First-principles data

Crystal & Space group & System & observed & Functional & Remark & Result \\
\hline
In2CoNiSb2 & R3m & -1% biaxial strain in the (10-10) plane & - & N12 & - & density of states within about 0.2 eV of the Fermi level 0.358 states/eV per atom; energy relative to the unstrained cell 1.994 meV/atom; mean in-plane stress, positive in tension -1.624 GPa \\
CaScSe2 & R-3m & at the lattice parameters of CaYSe2 & - & DFT (LDA) & - & density of states within about 0.2 eV of the Fermi level 0.582 states/eV per atom; mean Fermi velocity 3.941 10⁵ m/s \\
Na2Ti2O5 & C2/m & - & Na2Ti2O5 (orthorhombic): formation enthalpy -2513.7 kJ/mol (298 K) & MACE-MPA-0 (machine-learned potential) & - & energy of formation -2.79 eV per atom \\
Ba2HfZrO6 & Fm-3m & - & - & DFT (PBEsol) & - & calculated band gap 3.37 eV \\
half-Heusler TiPtGe & F-43m & - & - & N12-SX & - & calculated smallest direct gap 2.636 eV \\
C2H6Zn & P21/c & at 2 GPa & - & HSE06+D3 & - & lowest optical phonon at the zone centre (negative if imaginary) 63.81 cm⁻¹ \\
Y3ZnAl3Si2 & P-62m & - & - & PET-OMat-S (machine-learned potential) & - & elastic constant C44 68.56 GPa; Poisson's ratio (Hill average) 0.269; longitudinal speed of sound in a polycrystal 5.766 km/s; transverse speed of sound in a polycrystal 3.242 km/s; elastic Debye temperature 397.9 K \\
TaRuNiCu & Pmmm & - & - & PET-OMat-S (machine-learned potential) & - & bulk modulus 218 GPa \\
Co5SbTe2 & I4/mmm & - & - & hybrid DFT (HSE06) & doubtful: it includes the strain energy of another functional's geometry & energy of formation 0.27 eV per atom \\
MgAg2TiS4 & I-4 & - & - & DFT (r2SCAN) & doubtful & mean electron mass 1.23 electron masses \\
In4Al2AsPSb4 & C2 & at 1 GPa & - & DFT (r2SCAN) & without LO-TO splitting & top optical phonon 348 cm⁻¹ \\
AuAlS2 & R-3m & -1% biaxial strain in the (0001) plane & - & mBJ & - & calculated band gap 2.48 eV \\
Na2Ag3Br5 & C2/m & - & - & DFT (r2SCAN) & - & volume 25.0 Å³ per atom \\
TaNb2Mo3 & Amm2 & - & - & DFT (r2SCAN) & - & electron-phonon coupling constant λ 0.345; electrons' mean free path at 300 K 11.63 nm \\
LuF3 & P-3m1 & - & LuF3 (Pnma): electronic permittivity 2.529 (along a, 295 K, polarized infrared reflectance), refractive index 1.525 (at 589 nm) & DFT (PBEsol) & - & mean electronic relative permittivity 2.479; long-wavelength refractive index (mean over directions) 1.575; birefringence (extraordinary less ordinary index) -0.002 \\
HfZr4Cu & P4/mmm & - & - & hybrid DFT (HSE06) & - & volume 21.3 Å³ per atom \\
Zr3C2N & I4/mmm & - & - & hybrid DFT (HSE06) & doubtful: it includes the strain energy of another functional's geometry & energy of formation -1.36 eV per atom \\
SnSi2 & Imma & ε_biax = -0.75% in the (001) plane & - & rSCAN & - & density of states within about 0.2 eV of the Fermi level 0.096 states/eV per atom \\
Ga4AlN5 & I-4m2 & - & - & GFN1-xTB (tight binding) & - & volume 12.8 Å³ per atom \\
Zr2TiNbGe2 & P-4m2 & - & - & MACE-MPA-0 (machine-learned potential) & - & highest zone-centre vibration of the computed cell 264.6 cm⁻¹; energy of mixing from ZrTiGe and ZrNbGe in the P4/nmm structure -10.80 meV/atom \\
B11 TiAg & P4/nmm & - & - & HISS & - & lowest optical phonon at the zone centre (negative if imaginary) 90.69 cm⁻¹ \\
Na2BiOF5 & I4mm & - & - & SevenNet-0 (machine-learned potential) & - & volume 18.2 Å³ per atom \\
HfAuAl & F-43m & - & - & DFT (LDA) & - & volume 19.6 Å³ per atom \\
BaAgSn & Imm2 & - & - & DFT (PBEsol) & doubtful & electron-phonon coupling constant λ 0.241; electrons' mean free path at 300 K 13.49 nm \\